Calculated properties

With r2SCAN+rVV10, we obtain for InB5N5Sb (No. 156) a calculated band-gap energy of 0.00 eV.
Calculations on H2NiO2 (P-3m1) (-0.75% biaxial strain in the (0001) plane) with r2SCAN+rVV10 yield a maximum atom-resolved spin moment of 1.685 μ_B, an energy relative to the unstrained structure of 0.792 meV atom⁻¹ and an average in-plane normal stress (+ tensile, − compressive) of -1.852 GPa. In experiments on unstrained H2NiO2 (beta, brucite type, P-3m1), the ordered moment is 2 μB (powder, for Ni, neutron diffraction).
Calculations on PtNi3Al4 (No. 123) with r2SCAN meta-GGA yield a cell parameter a of 2.881 Å, a cell length c of 11.94 Å, a ρ of 8.026 g/cm^3, an average nearest-neighbor distance ⟨dNN⟩ of 2.506 Å, a distance from platinum to the closest atom in its first coordination shell of 2.653 Å and a largest Pt–ligand distance in the first coordination shell of 3.121 Å.
Calculations on Li2MnF4 (No. 65) with DFT (PBEsol) yield a polycrystalline shear modulus in the Voigt-Reuss-Hill approximation of 22.42 GPa, a Young's modulus (Voigt–Reuss–Hill average) of 60.56 GPa and a maximum atom-resolved spin moment of 4.547 μ_B.
Calculations on CoPtNi4Cu2 (No. 156) (pressurized to 2.5 GPa) with CHGNet 0.3.0 (machine-learned potential) yield a volume per atom of 11.7 Å3/atom.
Calculations on Fe15Co (No. 221) with r2SCAN meta-GGA yield a density of states within about 0.4 eV of the Fermi energy of 0.629 states/eV per atom, a spin polarisation of the electronic states near the Fermi level of -42.23 % and a maximum atom-resolved spin moment of 2.617 μ_B.
Calculations on ordered AlP0.5As0.5 (No. 115) with DFT (PBEsol) yield a Debye temperature derived from elastic moduli of 442.1 K.
Calculations on Al2CS (R3m) (+2% uniaxial strain along [11-20]) with DFT (PBE) yield an energy relative to the unstrained structure of 3.642 meV atom⁻¹ and a uniaxial stress (tension positive) of 3.616 GPa.
Calculations on B2 YAu (No. 221) with DFT (PBEsol) yield a volume per atom of 22.4 Å3/atom. In experiments on it, the volume is 22.54 Å³/atom (diffraction).
Calculations on w-boron nitride (No. 186) with HSE06@PBE yield a calculated band-gap energy of 6.59 eV. When BN (h-BN, P63/mmc) is measured, the band gap is 5.9 eV (approximate).
Calculations on RuIrNiSi6 (Imm2) with MACE-MPA-0 (machine-learned potential) (remark: without LO-TO splitting) yield a highest Γ-point phonon frequency of 356 1/cm.
Calculations on lithium bromide (No. 225) (keeping the LiCl lattice) with GW (G0W0@PBE) yield a calculated band-gap energy of 7.86 eV. Measurements on unstrained LiBr (rock salt, Fm-3m) find a band gap of 7.6 eV (mostly low-temperature values).
Calculations on Y2Sc4AlN7 (No. 44) (+1% uniaxial deformation along [100]) with DFT (PBE) yield a largest N–ligand distance in the first coordination shell of 2.399 Å and an average transverse strain of -0.188 %.
With DFT (PBE), we obtain for K4AgInH8 (No. 65) a volume per atom of 20.7 Å3/atom.
With DFT (PBE), we obtain for ordered NiSi0.25Ge0.75 (No. 6) (pressurized to 1.5 GPa) a volume per atom of 13.3 Å3/atom.
Calculations on CuNiSeTe (No. 160) (pressurized to 12 GPa) with DFT (PBEsol) yield a ΔV/V of -8.777 %.
With LAK, we obtain for LaYAl2O6 (R32) (-1.5% biaxial strain in the (0001) plane, other dimensions held) a harmonic average of the effective mass of holes over crystal directions of 1.689 m_0, an energy relative to the unstrained structure of 8.774 meV atom⁻¹ and an average in-plane normal stress (+ tensile, − compressive) of -8.465 GPa.
Calculations on Na3AgO (No. 221) with DFT-LDA (remark: doubtful: the gap is so narrow that the bands may be inverted) yield an electron effective mass m* of 0.17 m_0.
Calculations on GeIn3SbS7 (No. 156) with rVV10 yield an enthalpy of formation of -0.55 eV per atom.
With DFT-LDA, we obtain for Ni9Pt2Co (P4/mmm) a density of states within about 0.4 eV of the Fermi energy of 1.535 states/eV per atom, a spin polarisation of the electronic states near the Fermi level of -57.67 % and a maximum atom-resolved spin moment of 1.775 μ_B.
Calculations on BiSb3Te6 (No. 160) with PBE+D3(BJ) yield a volume per atom of 32.0 Å3/atom.
Calculations on TiSn2S6 (No. 164) with DFT-LDA yield a harmonic average of the effective mass of holes over crystal directions of 0.892 m_0.
Calculations on 1T-tin diselenide (No. 164) (+3% [1-100]/[11-20] shear strain) with PBE+D3 yield a minimum optical phonon frequency ω_min at the Γ point (imaginary modes negative) of 118.1 1/cm.
With DFT-LDA, we obtain for FePb2TaO6 (No. 53) (remark: not the ground state; doubtful: it includes the strain energy of another functional's geometry) an enthalpy of formation of -2.16 eV per atom.
Calculations on Na6CSe (No. 187) with revTPSS yield a density of states within about 0.2 eV of the Fermi energy of 0.200 states/eV per atom.
With HSE06@PBE, we obtain for lanthanum lutetium oxide (No. 156) (biaxial ε∥ = +1%, (0001) plane) a calculated band-gap energy of 5.95 eV. When unstrained LaLuO3 (perovskite, Pnma) is measured, the optical gap is 5.6 eV.
Calculations on wurtzite boron phosphide (biaxial ε∥ = -0.5%, (0001) plane) with GFN1-xTB (tight binding) yield an electron effective mass m* of 0.54 m_0. In the lab, unstrained BP (zincblende, F-43m) shows an electron mass of 0.67 m_e (300 K).
With PBE+D3(BJ), we obtain for bismuth tellurochloride (No. 186) (remark: doubtful) a static relative permittivity of 23.9.
Calculations on Pd3Ni4Ge4Si (No. 107) (biaxial ε∥ = -1%, (001) plane) with r2SCAN meta-GGA yield an out-of-plane strain ε⊥ for the (001) orientation of 0.892 %.
Calculations on HfSiO4 (P-3m1) with DFT (PBEsol) yield a ρ of 3.355 g/cm^3, an average nearest-neighbor distance ⟨dNN⟩ of 1.740 Å, a cell parameter a of 5.521 Å, a cell length c of 10.14 Å and an average distance from the Hf site to its 4 nearest neighbors of 1.906 Å. In the lab, HfSiO4 (hafnon, zircon type, I41/amd) shows a density of 6.976 g/cm³ (from X-ray cell).
With DFT (PBE), we obtain for ScTiIr6B (No. 216) a calculated band-gap energy of 0.00 eV.
With DFT (PBEsol), we obtain for Nb8Ni2SnSi (No. 89) (biaxial ε∥ = +1.5%, (110) plane) an out-of-plane strain ε⊥ for the (110) orientation of -1.202 %.